Simulation summary

[optB88-vdW] alpha-tin monoxide in P4/nmm, -1% uniaxial strain along [110] (remark: without LO-TO splitting): ω_max(Γ) = 441 cm-1
[SevenNet-0 (machine-learned potential)] Sc₂B₂O₄SeS in Cm (remark: without LO-TO splitting): ω_max(Γ) = 1459 cm-1
[r2SCAN] Al2SSe2 in Cc (remark: without LO-TO splitting): ω_max(Γ) = 491 cm-1
[LDA] CsH₂N in Cm, +2% biaxial strain in the (100) plane (remark: without LO-TO splitting): ω_max(Γ) = 3415 cm-1
[PBEsol] ScZrTi₂As₂ in I4mm, on the lattice of ScZrTi2Sb2 (remark: without LO-TO splitting): ω_max(Γ) = 272 cm-1
[PBEsol] WCo3Si4 in R3 (remark: without LO-TO splitting): ω_max(Γ) = 448 cm-1
[r2SCAN+D3(BJ)-ATM] RbK₂NaBr₄ in P2/m (remark: without LO-TO splitting): ω_max(Γ) = 154 cm-1
[PBEsol] Mg3Au2Ag3 in P-62m (remark: without LO-TO splitting): ω_max(Γ) = 289 cm-1
[r2SCAN+D3(BJ)] MgMn2O8 in P-3m1 (remark: without LO-TO splitting): ω_max(Γ) = 1041 cm-1
[PET-OMat-S (machine-learned potential)] VPtGa in P63/mmc (remark: not the ground state; without LO-TO splitting): ω_max(Γ) = 225 cm-1
[HSE06+D3] Ga₂Te₂BrI in Cm (remark: without LO-TO splitting): ω_max(Γ) = 294 cm-1
[EAM (force field)] A15 Ta₃Au, -0.5% uniaxial strain along [001] (remark: without LO-TO splitting): ω_max(Γ) = 200 cm-1
[vdW-DF3-opt2] rock-salt HfN in Fm-3m (remark: without LO-TO splitting): ω_max(Γ) = 495 cm-1
[PBEsol] Heusler Co2MnGa in Fm-3m, -1% biaxial strain in the (111) plane (remark: without LO-TO splitting): ω_max(Γ) = 282 cm-1; vs lab value: Co2MnGa (Fm-3m): highest zone-centre phonon = 260 cm⁻¹ (film, room-temperature infrared reflectance and transmittance)
[PET-OMAD-S (machine-learned potential)] Ba₃InO in Pm3̄m (remark: without LO-TO splitting): ω_max(Γ) = 114 cm-1
[PET-MAD-S 1.6 (machine-learned potential)] MoVC in Cmmm (remark: without LO-TO splitting): ω_max(Γ) = 733 cm-1
[PBEsol] MgCd₂Se₃ in Cmc2₁, +2% biaxial strain in the (001) plane, other dimensions held (remark: without LO-TO splitting): ω_max(Γ) = 257 cm-1
[r2SCAN] D019 Ti3Ga in P63/mmc (remark: without LO-TO splitting): ω_max(Γ) = 297 cm-1
[r2SCAN] Cd₄SiGeO₈ in F4̄3m (remark: without LO-TO splitting): ω_max(Γ) = 795 cm-1
[HISS] MgCu2SiSeTe3 in Cm, +0.75% biaxial strain in the (001) plane (remark: without LO-TO splitting): ω_max(Γ) = 399 cm-1
[r2SCAN+D3(BJ)] ordered PtSe₁.₂Te₀.₈ in P3m1 (remark: without LO-TO splitting): ω_max(Γ) = 208 cm-1
[PBEsol] ZrAuZn₄ in P6/mmm (remark: without LO-TO splitting): ω_max(Γ) = 227 cm-1
[PBEsol] RbCuO in I4/mmm (remark: without LO-TO splitting): ω_max(Γ) = 607 cm-1
[PBEsol] LiO in P42/mnm, +0.8% uniaxial strain along [100] (remark: without LO-TO splitting): ω_max(Γ) = 880 cm-1; vs lab value: unstrained LiO (P63/mmc): highest zone-centre phonon = 788 cm⁻¹ (powder, Raman)